Calculated properties

## Fe-Co-Pd compound FeCo$_2$Pd (space group P4/mmm)
DFT (PBEsol) results
E$_{form}$: 0.04 eV per atom

## lead selenide (PbSe) (space group P6$_3$/mmc)
PET-MAD-S 1.6 (machine-learned potential) results
remark: doubtful: it includes the strain energy of another functional's geometry
E$_{form}$: -0.65 eV per atom
experiment: PbSe (Fm-3m): formation enthalpy -24.6 kcal/mol (298 K)

## HfZrTi2O8 (space group Pm), +0.75% uniaxial strain along [010]
DFT (PBEsol) results
directionally averaged hole effective mass (harmonic mean): 3.124 m_e
strain-induced change in total energy: 0.270 meV atom⁻¹
uniaxial tensile stress (negative in compression): 0.675 GPa

## sodium rhodium germanide (NaRhGe$_3$) (space group I4mm)
PET-OMat-S (machine-learned potential) results
lowest ω$_{opt}$(Γ) (< 0 if imaginary): 85.21 cm⁻¹

## InB7N8 (space group Cmm2)
GFN1-xTB (tight binding) results
remark: doubtful: it relaxed to a cell whose proportions differ from the given one's by over 8%
lowest ω$_{opt}$(Γ) (< 0 if imaginary): -345.9 cm⁻¹

## PdNiGeSi (space group Pmm2), at 4.5 GPa
optB86b-vdW results
average volume per atom: 13.5 Å³/atom

## NiAs-type TiSb
SevenNet-l3i5 (machine-learned potential) results
average volume per atom: 22.2 Å³/atom
experiment: volume 22.91 Å³/atom (diffraction)

## body-centered cubic Au
EAM (force field) results
average volume per atom: 17.0 Å³/atom
experiment: Au (Fm-3m): volume 16.88 Å³/atom (293 K, diffraction)

## Hf2Au3Ga3 (space group Amm2)
DFT (PBE) results
remark: doubtful: it includes the strain energy of another functional's geometry
E$_{form}$: -0.36 eV per atom

## tantalum molybdenum nitride (TaMo$_2$N$_3$) (space group P$\bar{6}$m2), -2% uniaxial strain parallel to [0001]
DFT (PBEsol) results
electronic density of states near the Fermi level (within about 0.4 eV): 0.395 states/eV per atom
strain-induced change in total energy: 9.125 meV atom⁻¹
uniaxial tensile stress (negative in compression): -14.91 GPa

## ordered Hg$_{0.5}$Zn$_{0.5}$Te (space group R3m), +1% equibiaxial strain in (0001)
DFT (PBEsol) results
lowest ω$_{opt}$(Γ) (< 0 if imaginary): 27.52 cm⁻¹

## ordered Ge$_{0.4}$Si$_{0.6}$ (space group Cm), -1% equibiaxial strain in (010)
GFN1-xTB (tight binding) results
theoretical electronic band gap: 0.22 eV

## Ga$_2$NAs (space group P3m1), [11$\bar{2}$0] axis strained by +2%, remaining dimensions unchanged
DFT (PBE) results
mean NN distance: 2.120 Å
shortest As–X distance (X in the first shell): 2.382 Å
maximum distance from As to its first-shell neighbors: 2.508 Å

## tantalum rhenium sulfide (TaReS$_4$) (space group P$\bar{6}$m2)
PBE+D3(BJ) results
average volume per atom: 17.9 Å³/atom

## zirconium oxide (Zr$_3$O) (space group R$\bar{3}$c)
SevenNet-0 (machine-learned potential) results
E$_{form}$: -1.37 eV per atom

## Cu-Ni-Sn compound Cu$_2$NiSn (space group Pmmn), +1.5% equibiaxial strain in (001)
DFT (PBEsol) results
maximum distance from Ni to its first-shell neighbors: 2.761 Å
(001) out-of-plane strain: -1.626 %

## Zr$_5$SiN$_8$ (space group R$\bar{3}$m)
DFT (PBEsol) results
average electron effective mass: 0.33 m_e

## Ga$_2$Al$_2$PAs$_3$ (space group Cm), +1% uniaxial strain parallel to [100]
DFT (PBEsol) results
average volume per atom: 22.3 Å³/atom

## ordered Mg$_{0.4}$Cd$_{0.6}$Te (space group R3m), +2% uniaxial strain parallel to [0001]
DFT (PBEsol) results
average electron effective mass: 0.10 m_e

## Ti$_2$CO$_2$ (space group I$\bar{4}$m2), [100] axis strained by +3%, remaining dimensions unchanged
PET-MAD-S 1.6 (machine-learned potential) results
remark: without LO-TO splitting
highest phonon wavenumber at q = 0 (without LO–TO splitting): 734 cm⁻¹

## Cs$_2$SeBr$_6$ (space group Fm$\bar{3}$m), +1% equibiaxial strain in (001)
r2SCAN+D3(BJ)-ATM results
remark: without LO-TO splitting
highest phonon wavenumber at q = 0 (without LO–TO splitting): 211 cm⁻¹

## barium titanium tin oxide (Ba$_2$TiSnO$_6$) (space group P4/mmm), -1% equibiaxial strain in (001)
rigid-ion Morse (force field) results
average volume per atom: 13.3 Å³/atom

## SnSSe, sheet
DFT-LDA results
remark: doubtful
electron affinity (EA): 5.96 eV

## palladium antimonide (PdSb$_2$) (space group Pa$\bar{3}$)
r2SCAN meta-GGA results
average volume per atom: 23.1 Å³/atom
experiment: volume 22.51 Å³/atom (diffraction)

## indium scandium oxide (InSc$_3$O$_6$) (space group Pm), at 2 GPa
rev-vdW-DF2 results
average electron effective mass: 0.54 m_e

## ordered HfS$_{0.5}$Se$_{1.5}$, 2D form
rev-vdW-DF2 results
valence band maximum below the vacuum level: 5.89 eV

## La$_4$N$_2$O$_3$ (space group Pnnm)
HSE06 hybrid DFT results
theoretical minimum direct energy gap: 3.303 eV

## RbAuC$_2$N$_2$ (space group R$\bar{3}$), under biaxial strain of +1.6% in the (0001) plane, other dimensions fixed
DFT (PBE) results
mean NN distance: 1.630 Å
shortest Rb–X distance (X in the first shell): 3.096 Å
maximum distance from Rb to its first-shell neighbors: 3.151 Å

## Al$_6$P$_3$As$_2$Sb (space group C2), sheared by +2.4% between the [010] and [001] axes
GFN1-xTB (tight binding) results
strain-induced change in total energy: 1.654 meV atom⁻¹
τ: 1.008 GPa

## AuCuAl4 (space group I422), +2% uniaxial strain along [001]
DFT (PBEsol) results
lattice parameter a: 6.124 Å
cell parameter along the c axis: 5.168 Å
ρ: 6.314 g cm⁻³
mean NN distance: 2.631 Å
shortest Al–X distance (X in the first shell): 2.654 Å
maximum distance from Al to its first-shell neighbors: 2.670 Å

## rh-In$_2$O$_3$, under biaxial strain of +1% in the (10$\bar{1}$0) plane, other dimensions fixed
SevenNet-0 (machine-learned potential) results
strain-induced change in total energy: 2.596 meV atom⁻¹
avg. in-plane stress (+ = tension): 3.082 GPa

## MgZr2O5 (space group Cmcm)
r2SCAN meta-GGA results
ρ: 4.418 g cm⁻³
mean NN distance: 2.028 Å
lattice parameter a: 3.976 Å
unit-cell parameter b: 10.38 Å
cell parameter along the c axis: 10.45 Å
average distance from the Zr site to its 6 nearest neighbors: 2.109 Å